| compound | space group | system | functional | remark | result | experimental value |
|---|---|---|---|---|---|---|
| Ca2ZnSn | P4/mmm | - | HSE12s | - | density of states N(E) averaged over approximately EF ± 0.2 eV 0.368 states/eV per atom; average electron speed at the Fermi level 7.448 10⁵ m/s | - |
| Sr2Ca2Ru4SiGe3 | I4mm | +1.6% biaxial strain in the (001) plane | r2SCAN+SOC | - | computed VBM–CBM gap 0.00 eV | - |
| NiSi | P4/nmm | - | SevenNet-l3i5 (machine-learned potential) | without LO-TO splitting | highest phonon wavenumber at q = 0 (without LO–TO splitting) 396 cm⁻¹ | NiSi (Pnma): highest zone-centre phonon = 398 cm⁻¹ (film, Raman scattering at room temperature) |
| Ag4Ge2S2Te3Se | P1 | - | r2SCAN | - | computed VBM–CBM gap 0.29 eV | - |
| Pb2HfOS3 | Immm | - | PBEsol | - | lowest optical-branch frequency at the BZ center (negative for an imaginary mode) -112.7 cm⁻¹ | - |
| LaCuOTe | P4/nmm | - | HSE06 | without LO-TO splitting | highest phonon wavenumber at q = 0 (without LO–TO splitting) 419 cm⁻¹ | - |
| MgTaSb | P4/nmm | on the lattice of MgHfSb | PBEsol | - | density of states N(E) averaged over approximately EF ± 0.2 eV 0.812 states/eV per atom; Drude plasma energy ħω_p averaged over directions 3.263 eV; in-plane Drude plasma frequency 3.774 eV; ħω_p,c 1.856 eV; ρ0λ averaged over transport directions 14.83 10⁻¹⁶ Ω m²; ρλ figure of merit for basal-plane transport 11.36 10⁻¹⁶ Ω m² | - |
| Ag2CuAl9 | P-3m1 | - | WC | doubtful | density of states N(E) averaged over approximately EF ± 0.4 eV 0.321 states/eV per atom | - |
| alpha-SnSe | Pnma | +1.6% uniaxial strain along [100], other dimensions held | r2SCAN+rVV10 | - | average distance from each atom to its closest neighbor 2.755 Å; smallest first-neighbour distance of selenium 2.755 Å; largest Se–ligand distance in the first coordination shell 2.776 Å | - |
| Ti2CO | I4_1/amd | - | r2SCAN | - | formation enthalpy -1.97 eV per atom | - |
| In4Al3As2Sb5 | R3m | +3% uniaxial strain along [0001] | HISS | - | computed VBM–CBM gap 0.33 eV | - |
| CdSnO3 | Cmcm | - | N12 | - | formation enthalpy -1.37 eV per atom | - |
| TaRhNi4 | F-43m | -0.75% biaxial strain in the (001) plane | r2SCAN+rVV10 | - | computed VBM–CBM gap 0.00 eV | - |
| HfO2 | Pa-3 | - | vdW-DF3-opt2 | - | mean atomic volume 11.4 Å^3/atom | HfO2 (P21/c): volume = 11.53 Å³/atom (diffraction) |
| Si2S3O | C2 | +3% biaxial strain in the (010) plane, other dimensions held | HSE06 | - | average distance from each atom to its closest neighbor 1.887 Å; smallest first-neighbour distance of sulfur 2.126 Å; largest S–ligand distance in the first coordination shell 2.150 Å | - |
| Li2CdGeSe2Te2 | C2 | - | PBEsol | - | density 4.734 g/cc; average distance from each atom to its closest neighbor 2.496 Å; cell length a 13.23 Å; unit cell dimension b 5.994 Å; cell parameter along the c axis 5.974 Å; ∠(a, c) of the conventional cell 115.0 ° | - |
| Hf4GeSn3 | P-43m | on the lattice of Pb4GeSn3 | PET-OMat-S (machine-learned potential) | without LO-TO splitting | highest phonon wavenumber at q = 0 (without LO–TO splitting) 151 cm⁻¹ | - |
| VRhIn | P4/nmm | - | r2SCAN+D3(BJ)-ATM | doubtful | density of states N(E) averaged over approximately EF ± 0.4 eV 0.704 states/eV per atom | - |
| MoPt2Cu | P4/mmm | - | OFR2 | - | formation enthalpy -0.30 eV per atom | - |
| rock-salt MgO | - | +1.6% uniaxial strain along [110] | PET-OMAD-S (machine-learned potential) | - | mean atomic volume 9.5 Å^3/atom | unstrained MgO (Fm-3m): volume = 9.35 Å³/atom (300 K, diffraction) |
| ScInAl2N4 | P-4m2 | +2.4% biaxial strain in the (100) plane, other dimensions held | HSE06 | - | computed VBM–CBM gap 2.72 eV | - |
| KScTe2 | R-3m | - | SevenNet-0+D3(BJ) (machine-learned potential) | without LO-TO splitting | highest phonon wavenumber at q = 0 (without LO–TO splitting) 203 cm⁻¹ | - |
| Ta3Nb3Ir2 | R32 | - | OFR2 | - | density of states N(E) averaged over approximately EF ± 0.2 eV 0.508 states/eV per atom | - |
| SnSTe | C2/m | - | HSE06 | - | density of states N(E) averaged over approximately EF ± 0.2 eV 0.120 states/eV per atom | - |